Task: estimate the DFT-PBE result for rhombohedral ordered In0.5Al0.5Sb (R3m) (-3% uniaxial strain along [0001]).
Answer: orientationally averaged effective hole mass (harmonic average) 0.274 mₑ, energy relative to the unstrained structure 7.192 meV atom⁻¹ and uniaxial stress σ (positive in tension) -2.251 GPa

Q: What does SevenNet-l3i5 (machine-learned potential) give for trigonal MgZn2O3 (P3m1) (P3m1 order with 17% unlike pairs)?
A: The mean atomic volume is 12 Å^3/atom.

Task: estimate the DFT-PBE result for orthorhombic Ga2AlN3 (Imm2).
Answer: Voigt–Reuss–Hill shear modulus 107.8 GPa and modulus of elasticity (Hill average) 269.4 GPa

Q: What does DFT-PBE give for a sheet of WSeTe (+1% biaxial strain in its plane)?
A: The electron effective mass is 0.35 mₑ.

Q: What does DFT-PBE give for an isolated sheet of MnP2GeS6?
A: The net spin moment is 0.5 μB per atom.

Q: What does DFT-PBEsol give for InAl2P2As (I-4m2) (on the lattice of InGa2P2As)?
A: The C33 is 110.9 GPa and the C44 is 50.74 GPa.

Q: What does MACE-MPA-0 (machine-learned potential) give for rock-salt InN (Fm-3m) (-2.25% biaxial strain in the (001) plane)?
A: The energy relative to the unstrained structure is 13.12 meV atom⁻¹ and the half-trace of the in-plane stress tensor (compression negative) is -7.631 GPa.

Task: estimate the DFT-PBE result for eta2-AlCu (+2.4% biaxial strain in the (100) plane).
Answer: a-axis lattice constant 12.10 Å, b lattice parameter 4.196 Å, c lattice constant 7.089 Å, D_calc 5.157 g cm⁻³, average distance from each atom to its closest neighbor 2.489 Å and shortest Al nearest-neighbour distance 2.392 Å
Experiment gives unstrained AlCu (η, C2/m) a density of 5.31 g/cm³.

Task: estimate the rev-vdW-DF2 result for PtTe2 (P-3m1) (+1% biaxial strain in the (10-10) plane).
Answer: density of electronic states g(E) within roughly 0.2 eV on either side of the Fermi level 0.423 states/eV per atom, energy relative to the unstrained structure 1.566 meV atom⁻¹ and half-trace of the in-plane stress tensor (compression negative) 0.918 GPa

Task: estimate the DFT-PBE result for Ga2AlP2Sb (Imm2).
Answer: mean atomic volume 24 Å^3/atom

Task: estimate the DFT-PBEsol result for tetragonal TiInN2 (P4/mmm).
Answer: lowest Γ-point phonon frequency excluding acoustic modes (imaginary reported as negative) 50.78 1/cm

Task: estimate the SevenNet-0 (machine-learned potential) result for Rb2SrPbBr6 (P21/c).
Answer: mean atomic volume 40 Å^3/atom

Q: What does DFT-PBE give for an isolated sheet of AgInI2 (-1.6% uniaxial strain along a shortest lattice vector)?
A: The electron affinity is 3.4 eV.

Q: What does DFT-PBEsol give for tetragonal AgCoAl (I4mm) (remark: without LO-TO splitting)?
A: The highest Γ-point phonon frequency is 313 1/cm.

Q: What does SCAN give for C15 ZrV2 (Fd-3m) (+0.5% biaxial strain in the (110) plane)?
A: The density of electronic states g(E) within roughly 0.2 eV on either side of the Fermi level is 1.914 states/eV per atom, the energy relative to the unstrained structure is -0.119 meV atom⁻¹ and the half-trace of the in-plane stress tensor (compression negative) is -0.370 GPa.

Q: What does MACE-MPA-0 (machine-learned potential) give for hexagonal YbMg2 (P63/mmc)?
A: The enthalpy of formation is -0.1 eV per atom.
Measurements on YbMg2 (P63/mmc) find a formation enthalpy of -40.49 kJ/mol (high-temperature drop calorimetry).

Q: What does DFT (LDA) give for rhombohedral BiInSb2Te6 (R3m)?
A: The DOS at EF is 0.028 states/eV per atom, the Voigt–Reuss–Hill shear modulus is 15.58 GPa, the modulus of elasticity (Hill average) is 41.54 GPa, the C11 is 73.97 GPa, the C12 is 30.20 GPa and the C13 is 30.51 GPa.

Task: estimate the DFT-PBEsol result for rhombohedral ordered Ga0.75Al0.25As0.25Sb0.75 (R3m) (-1.5% biaxial strain in the (0001) plane).
Answer: mean atomic volume 27 Å^3/atom

Task: estimate the TPSS result for CuAu-ordered GaAs0.5Sb0.5 (P-4m2).
Answer: lowest Γ-point phonon frequency excluding acoustic modes (imaginary reported as negative) 61.28 1/cm

Q: What does DFT (r2SCAN) give for Ti2WN3 (P-3m1)?
A: The density of electronic states g(E) within roughly 0.2 eV on either side of the Fermi level is 0.454 states/eV per atom.

Q: What does GW (G0W0 from PBE) give for RbNbO3 (P4mm) (on the lattice of KNbO3)?
A: The computed E_gap is 2.6 eV.

Task: estimate the MEAM (force field) result for monoclinic Fe6Co (C2/m).
Answer: mean atomic volume 12 Å^3/atom

Q: What does PBE+D3 give for In2Al3AsSb4 (Imm2)?
A: The electron effective mass is 0.04 mₑ.

Task: estimate the DFT-PBEsol result for tetragonal ordered Sn0.2Si0.8C (I-4m2) (-1.5% biaxial strain in the (100) plane).
Answer: energy relative to the unstrained structure 8.239 meV atom⁻¹ and half-trace of the in-plane stress tensor (compression negative) -7.780 GPa

Task: estimate the rigid-ion Morse (force field) result for monoclinic ordered Ge0.25Si0.75O2 (C2) (-0.75% biaxial strain in the (001) plane).
Answer: mean atomic volume 14 Å^3/atom

Q: What does DFT (LDA) give for tetragonal ordered MgSn0.5Si0.5N2 (I-4) (+3% biaxial strain in the (100) plane)?
A: The computed direct band gap is 2.329 eV.

Q: What does rSCAN give for CeNi4Al (Cmmm) (remark: doubtful)?
A: The density of electronic states g(E) within roughly 0.2 eV on either side of the Fermi level is 1.015 states/eV per atom.

Task: estimate the MACE-MPA-0 (machine-learned potential) result for monoclinic TaNb2CN2 (C2/m).
Answer: lowest Γ-point phonon frequency excluding acoustic modes (imaginary reported as negative) -101.2 1/cm

Q: What does DFT-PBE give for trigonal CsK2ScV2O8 (P-3m1) (-1% uniaxial strain along [11-20])?
A: The energy relative to the unstrained structure is 0.627 meV atom⁻¹ and the uniaxial stress σ (positive in tension) is -1.071 GPa.

Q: What does AM05 give for orthorhombic Ta2O5 (Pmm2) (at 20 GPa)?
A: The computed direct band gap is 2.757 eV.
As measured, Ta2O5 (Amm2) at ambient pressure has a band gap of 4.0 eV (powder, diffuse reflectance).

Task: estimate the DFT-PBE result for orthorhombic W2MoO9 (Cmmm) (+1.6% biaxial strain in the (100) plane, other dimensions held) (remark: doubtful).
Answer: energy relative to the unstrained structure 10.63 meV atom⁻¹

Q: What does DFT (r2SCAN) give for B2 MgY (Pm-3m) (started as Pmma)?
A: The aggregate shear-wave velocity VS is 2.858 km/s and the Debye temperature from elastic wave velocities is 311.5 K.